At the r2SCAN+D3(BJ) level, Br6Cu2Te in R-3, #148 (remark: doubtful) shows a hole effective mass mh* harmonically averaged over directions of 2.099 m₀.
At the GAM level, Co4Ta5W in P4/mmm, #123 (constrained to the Ta5WMo4 lattice) shows a density of states within about 0.2 eV of the Fermi energy of 0.639 states/eV per atom, a near-EF spin polarization of 41.35 % and a maximum spin magnetic moment on a single atom of 1.788 μB.
According to r2SCAN+D3(BJ)-ATM, C18H16N2O4 in P-1, #2 (at 1.5 gigapascals) (remark: doubtful) has a me* of 2.83 m₀.
According to PET-OMat-S (machine-learned potential), La4Ga3FeO12 in P-1 has a bulk elastic modulus of 155 GPa.
According to PET-MAD-S 1.6+D3(BJ) (machine-learned potential), zircon-type ScVO4 in I41/amd has a V/N of 11.7 Å3/atom. Experimentally, ScVO4 (I41/amd) has a volume of 11.79 Å³/atom (296 K, diffraction).
At the EAM (force field) level, Fe5Co4Ni in P4/mmm shows a minimum optical phonon frequency ω_min at the Γ point (imaginary modes negative) of 88.09 cm^-1.
According to r2SCAN+rVV10, alpha-CF4 in C2/c, #15 has a calculated band gap of 10.22 eV.
According to HSE06, CuIn2NaSe4 in Aem2, #39 (remark: doubtful: it includes the strain energy of another functional's geometry) has an energy per atom referenced to the I-42m atomic arrangement of 33.13 meV atom⁻¹.
At the PBEsol level, FeH4Na2 in I4/mmm, #139 shows an elastic stiffness coefficient c44 of 27.43 GPa.
According to SevenNet-0 (machine-learned potential), Pd7Pt5 in Cm, #8 has a V/N of 15.5 Å3/atom.
According to r2SCAN, PdCu2 in C2/m (at 16 GPa) has a density of states within about 0.2 eV of the Fermi energy of 0.309 states/eV per atom.
According to SCAN, BaO6SnZr2 in Amm2, #38 has a ΔEf of -3.18 eV per atom.